Formula	Space group	System	Theory	Remark	Result	lab value
indium gallium oxide (InGaO₃)	I4/mcm	P = 2.5 GPa	HSE06@PBE	-	calculated minimum direct band gap 1.859 eV	InGaO3 (β-Ga2O3 type, C2/m) at ambient pressure: band gap = 3.3 eV (approximate)
BaSrTi₂O₆ (BST50)	Imm2	+2.4% strain applied along the [100] axis	PET-MAD-S 1.6 (machine-learned potential)	-	E_strain 4.633 meV per atom; stress along the uniaxial loading direction (positive for tension) 4.798 GPa	-
In₄P₂AsSb	Pm	-	DFT (PBE)	-	lowest zone-centre optic mode frequency (negative when imaginary) 34.54 1/cm	-
HO	P4₁2₁2	-	rev-vdW-DF2	-	calculated minimum direct band gap 4.247 eV	-
barium lead tin oxide (Ba₂PbSnO₆)	P4/mmm	+0.5% strain applied along the [110] axis	DFT (PBEsol)	-	calculated band gap 0.00 eV	-
tantalum niobium vanadium nitride (TaNbVN₃)	P6̄m2	P6̄m2-ordered, unlike-pair fraction 14%	revPBE	doubtful: it includes the strain energy of another functional's geometry	ΔH_f -1.17 eV atom⁻¹	-
ordered SnS₀.₅Se₀.₅	P2₁/c	-	DFT-LDA	-	cell volume per atom 24.4 Å³/atom	-
KMgBi	P4/nmm	+2.25% shear strain between [100] and [001]	DFT (PBEsol)	-	E_strain 0.515 meV per atom; shear stress 0.222 GPa	-
half-Heusler TiNiGe	F4̄3m	-	DFT-LDA	-	second-order elastic constant C44 97.40 GPa; Voigt-Reuss-Hill Poisson ratio ν_VRH 0.268; longitudinal acoustic velocity (polycrystalline average) 6.453 km s⁻¹; isotropic aggregate V_S 3.631 km s⁻¹; θ_D^el 495.9 K	-
antiperovskite Sr3PbO	Pm-3m	-	MACE-MPA-0 (machine-learned potential)	-	cell volume per atom 28.0 Å³/atom	volume = 27.32 Å³/atom (diffraction)
ordered W₀.₅Mo₀.₅N	P3̄m1	under +4.5% shear between [0001] and [11̄00]	PW91	-	calculated band gap 0.00 eV	-
GdPd intermetallic	Cmcm	-1.5% strain along [010], no Poisson relaxation	DFT (PBEsol)	-	magnetic moment per atom 3.59 μB per atom	-